V2GdNdO6 [P4/mmm] by MACE-MPA-0 (machine-learned potential) => elastic constant C44 24.69 GPa
VWSe4, freestanding sheet, lattice parameters set to WMoSe4 values by DFT (PBEsol) => density of states within about 0.2 eV of the Fermi level 0.491 states/eV per atom, spin polarisation near the Fermi level -13.80 %, largest spin moment on one atom 0.587 μB
2H-germanium, -0.75% [11-20] uniaxial strain by DFT (PBEsol) => volume 22.7 Å³ per atom; vs measured: unstrained Ge (Fd-3m): volume 22.63 Å³/atom (298 K, diffraction)
indium(II) telluride [I4/mcm] by DFT (PBEsol) => lattice constant a 8.311 Å, lattice constant c 7.067 Å, density 6.598 g/cm³, mean distance to the nearest neighbour 3.001 Å, shortest distance from In to another atom 2.833 Å; vs measured: a = 8.437, c = 7.139 Å (TlSe type, tetragonal), density 6.29 g/cm³ (298 K)
rock-salt scandium(III) nitride [Fm-3m] by DFT (PBE) => volume 11.5 Å³ per atom; vs measured: volume 10.94 Å³/atom (diffraction)
HfWSiPd [Pmmm], pressurized to 10 GPa by DFT (PBE) (remark: without LO-TO splitting) => highest zone-center phonon 298 cm⁻¹
Ga2InAsSb2 [I-4m2], +0.5% [100] uniaxial strain by r2SCAN meta-GGA => lattice constant c 18.39 Å, density 5.502 g/cm³, mean distance to the nearest neighbour 2.618 Å, shortest distance from In to its first shell of neighbours 2.784 Å, longest distance from In to its first shell of neighbours 2.786 Å
ordered NaTa0.5Nb0.5O3 [R3] by SevenNet-0 (machine-learned potential) (remark: without LO-TO splitting) => highest zone-center phonon 899 cm⁻¹
AlGa2NP2 [Imm2] by r2SCAN+rVV10 => hole mass (harmonic mean over directions) 0.256 m_e
ordered In0.5Ga0.5AlO3 [R3], biaxial ε∥ = +1.6%, (0001) plane by DFT (PBE) (remark: doubtful) => hole mass (harmonic mean over directions) 3.040 m_e
ScGe2SbSe5 [P3m1] by DFT-LDA => volume 22.6 Å³ per atom
rock-salt baria, pressurized to 1 GPa by PBE+SOC => electron effective mass 0.51 electron masses; vs measured: BaO (phase not stated) at ambient pressure: electron mass 0.86 m_e (500 to 700 K, polaron, Hall mobility)
ordered Sc0.5In0.5N [C2/m], biaxial ε∥ = +1.5%, (001) plane by DFT (PBEsol) (remark: doubtful) => hole mass (harmonic mean over directions) 0.603 m_e
SmNiFeSn2 [I-4m2] by DFT (PBEsol) => density of states within about 0.2 eV of the Fermi level 2.593 states/eV per atom, spin polarisation near the Fermi level 60.89 %, largest spin moment on one atom 5.436 μB
SiAl7 [P4/mmm] by DFT (PBEsol) => density of states within about 0.2 eV of the Fermi level 0.376 states/eV per atom
MoZrSe5 [Pm], pressurized to 2.5 GPa by TPSS (remark: doubtful: the cells may differ in a second way, such as a distortion that only some of them made, so their differences needn't come from the stated change) => density of states within about 0.4 eV of the Fermi level 0.467 states/eV per atom
Bi5SbSe6 [P3m1], shear strain of +6.75% between the [1-100] and [0001] directions by PBE+D3(BJ) => energy relative to the unstrained cell 14.61 meV/atom, shear stress 2.452 GPa
Co2RhTa [P4/mmm], +1.5% biaxial strain parallel to (100), zero out-of-plane strain by DFT (PBE) (remark: without LO-TO splitting) => highest zone-center phonon 229 cm⁻¹
CuAlTe2 [I-42d] by WC (remark: doubtful: it includes the strain energy of another functional's geometry) => formation energy -0.28 eV per atom
Ti3Co3Ge2Si [P-6], -1% biaxial strain in the (0001) plane by DFT (PBE) => density of states within about 0.2 eV of the Fermi level 0.724 states/eV per atom
anhydrous beryllium sulfate [I-4], pressurized to 2 GPa by DFT (PBE) => volume 11.6 Å³ per atom; vs measured: BeSO4 (I-4) at ambient pressure: volume 11.59 Å³/atom (diffraction)
WC-type vanadium(III) nitride [P-6m2] by r2SCAN meta-GGA => volume 8.5 Å³ per atom; vs measured: VN (Fm-3m): volume 8.77 Å³/atom (diffraction)
ordered TiTa0.5Nb0.5Al6 [Pmmm] by SevenNet-l3i5 (machine-learned potential) => bulk modulus 124 GPa
cubic MoBaO3, biaxial ε∥ = +1%, (110) plane by r2SCAN meta-GGA => density of states within about 0.2 eV of the Fermi level 0.387 states/eV per atom, energy relative to the unstrained cell 2.281 meV/atom, mean in-plane stress, positive in tension 3.074 GPa
anti-Ruddlesden-Popper Ba4Sb2O [I4/mmm], +1.5% [110] uniaxial strain by r2SCAN meta-GGA => volume 36.8 Å³ per atom; vs measured: unstrained Ba4Sb2O (I4/mmm): volume 33.55 Å³/atom (diffraction)
SnCdBr6 [R3] by PBE+D3(BJ) => volume 31.3 Å³ per atom
chromium monoselenide [P6_3/mmc] by HSE06 hybrid DFT (remark: not the ground state) => calculated band gap 0.00 eV
NbMo2 [P-3m1], +4.5% shear strain between [1-100] and [0001] by r2SCAN+rVV10 => density of states within about 0.2 eV of the Fermi level 0.515 states/eV per atom, energy relative to the unstrained cell 12.45 meV/atom, shear stress 5.565 GPa
ordered Sn0.25Ge0.125Si0.625 [Pm] by DFT-LDA => volume 23.2 Å³ per atom
ordered InP0.25As0.5Sb0.25 [Pmm2], +2.4% biaxial strain parallel to (001), zero out-of-plane strain by DFT-LDA => energy relative to the unstrained cell 12.30 meV/atom, mean in-plane stress, positive in tension 2.745 GPa
Heusler Ni2MnSb by DFT (PBE) => density of states within about 0.2 eV of the Fermi level 0.580 states/eV per atom, mean Fermi velocity 4.340 10⁵ m/s, spin polarisation near the Fermi level -10.49 %, largest spin moment on one atom 3.585 μB, Drude plasma energy (mean over directions) 5.080 eV, resistivity times mean free path, ρλ (mean over directions) 10.16 10⁻¹⁶ Ω m²
KCaZrNbO6 [F-43m] by AM05 (remark: doubtful) => hole mass (harmonic mean over directions) 1.353 m_e